DFT results

trigonal TiV3Ga2C2 (P3m1) | DFT (r2SCAN) | electron phonon coupling lambda: 0.25 | three lowest branches share of lambda: 16 % | superconducting temperature: 0.00 K | superconducting temperature anisotropic: 0.00 K | Sommerfeld coefficient with phonon enhancement: 9.9 mJ/(K² mol of formula units) | states of both spins at Fermi level: 0.42 per eV per atom
CdZn4Se4S (Imm2) | DFT (r2SCAN) | vibrational free energy (50 K): 29 meV/atom | vibrational free energy (100 K): 24 meV/atom | vibrational free energy (200 K): 2 meV/atom | vibrational free energy (298 K): -30 meV/atom | vibrational free energy (600 K): -172 meV/atom | vibrational free energy (1000 K): -420 meV/atom
211 MAX phase Cr2AlC | DFT (r2SCAN) | thermal expansion at 300 K (a): 9.3 ppm/K | thermal expansion at 300 K (b): 9.3 ppm/K | thermal expansion at 300 K (c): 9.5 ppm/K [experiment: linear thermal expansion coefficient 12.8 10⁻⁶/K (powder, in the basal plane, 298 to 1073 K, high-temperature X-ray diffraction), linear thermal expansion coefficient 11.7 10⁻⁶/K (211 MAX phase, along c, high-temperature diffraction)]
tetragonal AgCuHgSiS4 (I-4) | DFT (r2SCAN) | mean phonon frequency (Ag): 72 cm-1 | mean phonon frequency (Cu): 111 cm-1 | mean phonon frequency (Hg): 53 cm-1 | mean phonon frequency (Si): 372 cm-1 | mean phonon frequency (S): 264 cm-1
brownmillerite Ba2In2O5, p-type carriers | r2SCAN+SOC | highest power factor over relaxation time (300 K): 7.0 ×10¹⁰ W/(m K² s) | highest power factor over relaxation time (600 K): 13 ×10¹⁰ W/(m K² s) | highest power factor over relaxation time (900 K): 18 ×10¹⁰ W/(m K² s)
K4PdP2S8 (P-1) | r2SCAN+rVV10 | formation energy: -0.99 eV/atom
cuspidine-type Gd4Ga2O9 | DFT (r2SCAN) | highest phonon frequency: 799 cm-1 | mean phonon frequency: 318 cm-1 | Debye temperature of the mean phonon frequency: 609 K | widest phonon gap: 58 cm-1 | zero point energy: 59.1 meV/atom | isochoric specific heat at 298 K: 0.328 J/(g K)
tetragonal ZnBeO2 (I-42d) | DFT (r2SCAN) | rms displacement along one axis at 298 K (Zn): 0.073 Å | rms displacement along one axis at 298 K (Be): 0.071 Å | rms displacement along one axis at 298 K (O): 0.067 Å
trigonal WSeS (P-3m1) | r2SCAN+SOC (remark: The undoped crystal's own electrons and holes change the coefficient by 10 μV/K or more up to 10¹⁸ per cm³ at 900 K, and the second set's often at heavier doping and lower temperature too. Those values hang on the gap, and on giving electrons and holes the same relaxation time. r2SCAN usually makes a gap too narrow. HSE06 gives these bands a gap of 1.33 eV) | undoped Seebeck coefficient (600 K): -206 μV/K | undoped Seebeck coefficient (900 K): -151 μV/K
wurtzite GaAs (P63mc) | r2SCAN+SOC (remark: The undoped crystal's own electrons and holes change the coefficient by 10 μV/K or more up to 10¹⁸ per cm³ at 900 K, and the second set's often at heavier doping and lower temperature too. Those values hang on the gap, and on giving electrons and holes the same relaxation time. r2SCAN usually makes a gap too narrow. HSE06 gives these bands a gap of 1.23 eV) | undoped conductivity over relaxation time (600 K): 0.00058 ×10¹⁸ per Ω m s | undoped conductivity over relaxation time (900 K): 0.020 ×10¹⁸ per Ω m s
orthorhombic NiPNO5 (Pmn21) | r2SCAN+U+rVV10 | nearest neighbours (N–O): 1.11 Å | nearest neighbours (P–O): 1.52 Å | nearest neighbours (Ni–O): 1.93 Å
hexagonal La3AgSiSe7 (P63), at T = 600 K | DFT (r2SCAN) | frequency below which heat is carried (50%): 33 cm-1 | frequency below which heat is carried (90%): 76 cm-1